Simulation summary

Compound	Space group	Case	Functional	Result	lab value
ordered Mg<sub>0.25</sub>Zn<sub>0.75</sub>O	P-43m, No. 215	ε = +3% along [001], all other strain components zero	GLLB-SC	computed band-gap energy 3.04 eV	Mg0.25Zn0.75O (alloy, wurtzite, P63mc): band gap = 3.8 eV (film, 300 K, optical absorption)
ordered Sn<sub>0.125</sub>Si<sub>0.375</sub>Ge<sub>0.5</sub>	P-43m, No. 215	-	PBE	atomic volume 23.8 Å³/atom	-